Simulation summary

Calculations on ordered Sn<sub>0.5</sub>Ge<sub>0.25</sub>Si<sub>0.25</sub> in No. 115 (4.5 GPa) with PBE+D3 yield a volume per atom of 26.7 Å³ per atom.

With CHGNet 0.3.0 (machine-learned potential), we obtain for ordered Zr<sub>0.25</sub>Ti<sub>0.75</sub>O<sub>2</sub> in No. 8 (20 GPa) a volume per atom of 10.6 Å³ per atom.

Measurements on Ta2O5 (Pmmm) find a volume of 12.73 Å³/atom (diffraction). Calculations on Ta2O5 in I4/mmm with PET-MAD-S 1.6 (machine-learned potential) yield a volume per atom of 18.7 Å³ per atom.

Experiment gives Na5NiSO2 (P4/mmm) a volume of 18.99 Å³/atom (diffraction). Calculations on Na5NiSO2 in P4/mmm with CHGNet 0.3.0 (machine-learned potential) yield a volume per atom of 18.9 Å³ per atom.

Calculations on ordered ZrS<sub>1.25</sub>Se<sub>0.25</sub>Te<sub>0.5</sub> in No. 156 (2 GPa) with r2SCAN+D3(BJ) yield a volume per atom of 23.6 Å³ per atom.

With PBE+D3(BJ), we obtain for Hf2SSe3 in P-3m1 a volume per atom of 23.5 Å³ per atom.

Calculations on Fe7Co in Cmmm with EAM (force field) yield a volume per atom of 11.6 Å³ per atom.

With DFT (r2SCAN), we obtain for ordered Sn<sub>0.25</sub>Ge<sub>0.75</sub>Se in No. 12 a volume per atom of 23.6 Å³ per atom.

With GFN1-xTB (tight binding), we obtain for ordered Sn<sub>0.25</sub>Ge<sub>0.375</sub>Si<sub>0.375</sub> in No. 6 (+2.4% isotropic strain within the (001) plane) a volume per atom of 25.9 Å³ per atom.

With PBEsol+D3(BJ), we obtain for ordered In<sub>0.75</sub>Ga<sub>0.25</sub>P in No. 160 (-0.8% isotropic strain within the (0001) plane) a volume per atom of 23.5 Å³ per atom.

With PBE+D3(BJ), we obtain for BiSb3S2Te4 in Cm (+0.8% uniaxial strain along [100]) a volume per atom of 29.3 Å³ per atom.

Calculations on Hf<sub>2</sub>TiSiO<sub>8</sub> in No. 119 (+1.2% strain applied along the [110] axis) with PET-OMat-S (machine-learned potential) yield a volume per atom of 11.7 Å³ per atom.

Calculations on Ag<sub>3</sub>Zn<sub>3</sub>Pb<sub>2</sub> in No. 25 with DFT-PBE yield a volume per atom of 20.9 Å³ per atom.

Calculations on K<sub>2</sub>TiWO<sub>6</sub> in No. 123 with PET-OMat-S (machine-learned potential) yield a volume per atom of 12.6 Å³ per atom.

Measurements on unstrained Na4B2O5 (C2/c) find a volume of 11.42 Å³/atom (diffraction). With PET-MAD-S 1.6 (machine-learned potential), we obtain for Na<sub>4</sub>B<sub>2</sub>O<sub>5</sub> in No. 15 (-1% isotropic strain within the (100) plane) a volume per atom of 11.0 Å³ per atom.

As measured, PbS (Fm-3m) has a volume of 25.86 Å³/atom (120 K, diffraction). With DFT-PBEsol, we obtain for galena (PbS) in Fm-3m a volume per atom of 25.6 Å³ per atom.

With WC, we obtain for ScCu<sub>2</sub>GaO<sub>4</sub> in No. 164 a volume per atom of 11.8 Å³ per atom.

With DFT-PBE, we obtain for InGaTeSe in P2/m (at 2 GPa) a volume per atom of 25.3 Å³ per atom.

In experiments on WS2 (R3m), the volume is 17.74 Å³/atom (diffraction). Calculations on 3R-WS<sub>2</sub> in No. 160 with rev-vdW-DF2 yield a volume per atom of 17.9 Å³ per atom.

With SevenNet-0 (machine-learned potential), we obtain for ordered Ga<sub>0.5</sub>Al<sub>0.5</sub>N in No. 160 (ordered R3m structure with 25% unlike-atom pairs) a volume per atom of 11.2 Å³ per atom.

Calculations on Ag<sub>6</sub>AsPO<sub>8</sub> in No. 195 (12 GPa) with DFT-PBEsol yield a volume per atom of 12.5 Å³ per atom.

Calculations on Co3PtSi4 in R3 with DFT (LDA) yield a volume per atom of 11.2 Å³ per atom.

Calculations on NbRe<sub>5</sub> in No. 65 with DFT (LDA) yield a volume per atom of 14.9 Å³ per atom.

With rev-vdW-DF2, we obtain for ordered Si<sub>1.5</sub>Ge<sub>0.5</sub>C in No. 156 (3 GPa) a volume per atom of 13.5 Å³ per atom.

With PET-MAD-S 1.6 (machine-learned potential), we obtain for YGaAl<sub>2</sub>N<sub>4</sub> in No. 111 a volume per atom of 12.4 Å³ per atom.

Calculations on Li2InSb in P4/mmm (+2.4% biaxial strain in the (001) plane) with PBE+D3(BJ) (remark: doubtful: the k-mesh, or the interpolation on it, may be too coarse) yield a volume per atom of 20.1 Å³ per atom.

Calculations on Al<sub>3</sub>NPAs in No. 156 (-0.75% strain applied along the [0001] axis) with PBE+D3 yield a volume per atom of 17.7 Å³ per atom.

When unstrained MoGe2 (Pnma) is measured, the volume is 15.65 Å³/atom (diffraction). Calculations on beta-MoGe2 in I4/mmm (+0.5% biaxial strain in the (001) plane) with DFT (r2SCAN) yield a volume per atom of 15.1 Å³ per atom.

Calculations on ZrSeTe in No. 156 with PBE+D3(BJ) yield a volume per atom of 26.5 Å³ per atom.

Calculations on GeSi7 in Pmm2 with Tersoff (force field) yield a volume per atom of 20.3 Å³ per atom.

With DFT-PBE, we obtain for Mg6LaCu in Amm2 (at 1.5 GPa) a volume per atom of 23.0 Å³ per atom.

Calculations on Li<sub>4</sub>TaBiNb<sub>2</sub>O<sub>12</sub> in No. 146 (-1.5% strain applied along the [0001] axis) with DFT-PBEsol yield a volume per atom of 10.7 Å³ per atom.